PBEsol run on HgZn2Cd2STe4 (P1), P1 order with 56% unlike pairs finished: CBM effective mass = 0.05 m0
r2SCAN run on K2TeAt6 (I4/m) finished: CBM effective mass = 0.48 m0
HSEsol run on Al2CS (I-42d) finished: CBM effective mass = 0.31 m0
MS0 run on K3Na2Br5 (I4/mmm), on the lattice of K3In2Br5 finished: m_h* (harmonic average over directions) = 1.855 m0
HSE06+D3 run on C30H20 (P-1), at 1 GPa (remark: doubtful) finished: CBM effective mass = 2.91 m0
MEAM (force field) run on Co2NiAl (Fm-3m) finished: average volume per atom = 11 Å^3/atom
LDA run on ScAu2O4 (I41/a) (remark: doubtful: a missing or small moment may come from starting with too little spin, or none) finished: electronic DOS in a window of about ±0.4 eV centered on the Fermi energy = 0.518 states/eV per atom
HSE06 run on La5ZnPb3 (P63/mcm), +0.8% biaxial strain in the (0001) plane finished: calculated band gap E_g = 0.0 eV
HSE06 run on YbRuO3 (Pnma) (remark: doubtful: it includes the strain energy of another functional's geometry) finished: formation energy from the elements = -2.1 eV atom⁻¹
r2SCAN run on Cs3GaF6 (I4/mmm) finished: density ρ = 4.607 g/cm3, mean nearest-neighbour (NN) spacing = 2.218 Å, lattice constant a = 6.439 Å, unit-cell parameter c = 10.13 Å, average nearest-neighbor distance at the 6-coordinate Ga site = 1.917 Å
WC run on LaY5Bi6 (C2/m), -0.8% uniaxial strain along [100] finished: calculated band gap E_g = 0.0 eV
r2SCAN+rVV10 run on SrNiPb3 (I4mm) finished: electronic DOS in a window of about ±0.2 eV centered on the Fermi energy = 0.384 states/eV per atom
optB88-vdW run on MoPdTe4 (P21/c) (remark: doubtful: it includes the strain energy of another functional's geometry) finished: formation energy from the elements = -0.1 eV atom⁻¹
OFR2 run on CrIr2Ni9 (P4/mmm) finished: magnetic moment per atom = 0.2 μ_B/atom
MACE-MPA-0 (machine-learned potential) run on W3Co3Al2 (R32) finished: formation energy from the elements = 0.0 eV atom⁻¹
optB88-vdW run on Cu6Si2O7 (P2/c) finished: CBM effective mass = 1.00 m0
WC run on Fe5Si (P-3m1), (0001)-plane biaxial strain: +0.5% finished: average volume per atom = 11 Å^3/atom
HLE17 run on Na2FeBr4 (Cmmm), magnetic ordering: UUD finished: magnetic moment per atom = 0.2 μ_B/atom
r2SCAN+D3(BJ) run on BrI (Cmcm), relaxed from Cmcm finished: formation energy from the elements = -0.3 eV atom⁻¹ [experimental value: BrI (Cmc21): formation enthalpy = -10.3 kJ/mol (298 K)]
r2SCAN+SOC run on RbKPb2Sb2 (P3m1) (remark: doubtful: the gap is so narrow that the bands may be inverted) finished: m_h* (harmonic average over directions) = 0.143 m0
r2SCAN run on CsVN2 (Fd-3m) finished: Poisson's ratio (Voigt–Reuss–Hill average) = 0.312, polycrystalline longitudinal elastic wave velocity v_l = 6.109 km s⁻¹, speed of sound (shear waves, polycrystal) = 3.194 km s⁻¹, elastic Debye temperature θ_D = 405.5 K
WC run on Co3Si (P63/mmc), +2% axial strain in the [0001] direction finished: electronic DOS in a window of about ±0.2 eV centered on the Fermi energy = 1.125 states/eV per atom
r2SCAN+rVV10 run on Zr3IrCoNiAl3 (P-62c) (remark: doubtful: it includes the strain energy of another functional's geometry) finished: relative energy E_rel (reference: P-6 ordering) = 5.186 meV atom⁻¹
HSE06+D3(BJ) run on Pt3SSe5 (P31m), +0.5% axial strain in the [11-20] direction (remark: doubtful: it relaxed to a cell whose proportions differ from the given one's by over 8%) finished: E(ε) − E(0) = 0.243 meV atom⁻¹, uniaxial stress (tension positive) = 0.727 GPa
r2SCAN+D3(BJ) run on Mo3PtS7Te (Pm), +2.4% uniaxial strain along [100] finished: d_max from Te to its first coordination shell = 2.735 Å, mean strain normal to the load axis = -0.458 %
GFN1-xTB (tight binding) run on Nb6V (R-3) finished: average volume per atom = 17 Å^3/atom
PBEsol run on SrPdAl3 (I4mm) finished: bulk modulus = 74 GPa
r2SCAN+D3(BJ) run on NbPt2SSe5 (Cm) finished: electronic DOS in a window of about ±0.2 eV centered on the Fermi energy = 0.419 states/eV per atom
MACE-MPA-0 (machine-learned potential) run on Sc3S4 (I-43d) finished: formation energy from the elements = -1.8 eV atom⁻¹
GW (G₀W₀@r2SCAN) run on Li3VO4 (C2/m) finished: calculated band gap E_g = 2.4 eV [experimental value: Li3VO4 (Pmn21): optical gap = 3.87 eV (single crystal, UV-visible transmission edge)]
HSE06 run on Sr2RuCuZn6 (C2/m), +3% biaxial strain in the (001) plane finished: electronic DOS in a window of about ±0.2 eV centered on the Fermi energy = 0.299 states/eV per atom, E(ε) − E(0) = 6.095 meV atom⁻¹, avg. in-plane stress (+ = tension) = 1.447 GPa
PBEsol run on Sr4GaSi3 (Pmm2) finished: formation energy from the elements = -0.5 eV atom⁻¹